Task: estimate the PBEsol result for CsCuF5 (Immm).
Answer: volume 16.2 A^3/atom

Task: estimate the MS0 result for tetragonal RhTa4 (No. 87).
Answer: DOS within ~0.2 eV of EF 0.614 states/eV per atom

Task: estimate the LDA (VWN) result for A7 elemental antimony (strained +3.38% in shear between [1-100] and [0001]).
Answer: DOS within ~0.2 eV of EF 0.075 states/eV per atom

Task: estimate the r2SCAN+D3(BJ) result for WMo2S2Se4 (Cm) (-1.2% uniaxial strain along [010]).
Answer: strain energy 1.758 meV/atom and uniaxial stress (tension positive) -2.417 GPa

Task: estimate the HLE16 result for trigonal GaAsSiTe (No. 156).
Answer: mh* (harmonic average over directions) 0.424 m_0

Task: estimate the r²SCAN result for trigonal W5Ta4 (No. 164).
Answer: DOS within ~0.2 eV of EF 0.655 states/eV per atom

Q: What does HSE06 give for monoclinic CaSr3Ba2O6 (No. 12) (remark: doubtful: it includes the strain energy of another functional's geometry)?
A: The energy relative to the composition-weighted average of SrCaO2 and BaSrO2 in their P4/mmm forms is 3.048 meV/atom.

Task: estimate the r²SCAN result for Mg2AlNbO6 (I4/m).
Answer: conduction-band effective mass 1.72 m_0

Q: What does HSE06 give for ScRh2Si2 (I4/mmm) (remark: doubtful: it includes the strain energy of another functional's geometry)?
A: The formation energy per atom is -1.23 eV per atom.

Q: What does HSE06 give for monoclinic ordered Cd0.25Hg0.5Zn0.25Te (No. 6) (remark: doubtful: it includes the strain energy of another functional's geometry)?
A: The energy relative to the composition-weighted average of Cd3ZnTe4 and Hg3ZnTe4 in their Pm forms is 1.138 meV/atom.

Task: estimate the PBEsol result for K3SbSe3 (R3m) (remark: doubtful).
Answer: conduction-band effective mass 0.97 m_0

Experimentally, YVO4 (I41/amd) has an optical gap of 3.78 eV (at an unstated temperature, by optical absorption, on a single crystal).
Task: estimate the PBEsol result for scheelite-type YVO4 (I41/a) (-2% uniaxial strain along [001]).
Answer: calculated minimum direct band gap 2.766 eV

Q: What does mBJ give for orthorhombic ordered Cd0.5Mg0.5S0.5Te0.5 (No. 25) (-1.5% (100) biaxial strain)?
A: The calculated electronic band gap is 1.95 eV.

Task: estimate the PBEsol result for MgCd4Se5 (I-4).
Answer: mh* (harmonic average over directions) 0.223 m_0, GH 15.24 GPa, E_VRH 41.57 GPa, elastic modulus C11 67.35 GPa and elastic modulus C12 40.29 GPa

Task: estimate the CHGNet 0.3.0 (machine-learned potential) result for rhombohedral caesium hexachloroniobate(V) (CsNbCl6) (No. 148) (at 8 gigapascals).
Answer: volume 23.0 A^3/atom

Task: estimate the MACE-MPA-0 (machine-learned potential) result for hexagonal Cu3Co2Pt (No. 187) (remark: without LO-TO splitting).
Answer: highest optical phonon frequency at Γ 235 cm^-1

Experiment gives CaF2 (Fm-3m) a band gap of 12.0 eV.
Q: What does GW (G0W0 from r2SCAN) give for fluorite calcium difluoride?
A: The calculated electronic band gap is 10.82 eV.

Task: estimate the r²SCAN result for hexagonal AlPd2Y (No. 194) (strained +3.38% in shear between [11-20] and [1-100]).
Answer: calculated electronic band gap 0.00 eV

Task: estimate the PBEsol result for orthorhombic Zn2CdSe3 (No. 44).
Answer: lowest q = 0 optical phonon frequency ν_opt (minus sign if imaginary) 49.42 cm^-1

Q: What does LMBJ give for tetragonal LiK5O2Po (No. 123)?
A: The calculated minimum direct band gap is 3.378 eV.

Task: estimate the PET-MAD-S 1.6+D3(BJ) (machine-learned potential) result for trigonal SnZrSSe3 (No. 156) (at 0.5 gigapascals).
Answer: lowest q = 0 optical phonon frequency ν_opt (minus sign if imaginary) 25.82 cm^-1

Task: estimate the mBEEF result for rhombohedral Sc2SbS (No. 160).
Answer: formation energy per atom -1.32 eV per atom

Q: What does WC give for orthorhombic Ir5Ru (No. 65) ((001) biaxial strain, ε∥ = +3%, ε⊥ = 0)?
A: The DOS within ~0.2 eV of EF is 0.971 states/eV per atom.

Task: estimate the HSE06 result for rhombohedral ordered Mg0.5Hg0.5S0.75Se0.25 (No. 160).
Answer: formation energy per atom -0.89 eV per atom

Q: What does DD-RSH-CAM give for hexagonal magnesium monosulfide (MgS) (No. 186) (P63mc starting geometry)?
A: The calculated electronic band gap is 5.37 eV.

Q: What does MACE-MPA-0 (machine-learned potential) give for orthorhombic scandium monogermanide (ScGe) (No. 63)?
A: The lowest q = 0 optical phonon frequency ν_opt (minus sign if imaginary) is 110.8 cm^-1.

Task: estimate the HSE12 result for tetragonal InNbTa2 (No. 123) (same cell size and shape as Zr2NbIn) (remark: doubtful).
Answer: average electron speed at the Fermi level 4.428 10⁵ m/s

Task: estimate the r2SCAN+SOC result for Sr2Y2CuAgSe6 (Amm2).
Answer: conduction-band effective mass 0.67 m_0

Task: estimate the DSH result for Sr2AlNbO6 (Fm-3m).
Answer: calculated electronic band gap 5.56 eV

Task: estimate the r²SCAN result for CaTl2Br4 (C2/m).
Answer: volume 34.7 A^3/atom

Task: estimate the r²SCAN result for orthorhombic PbGe2S6 (No. 43).
Answer: formation energy per atom -0.32 eV per atom

Q: What does PBEsol give for orthorhombic ordered Sc0.6Ga0.2In0.2N (No. 44) (remark: doubtful: the cell and its end members may not have kept one structure)?
A: The energy relative to the composition-weighted average of Sc4InN5 and Ga4InN5 in their Immm forms is 29.12 meV/atom.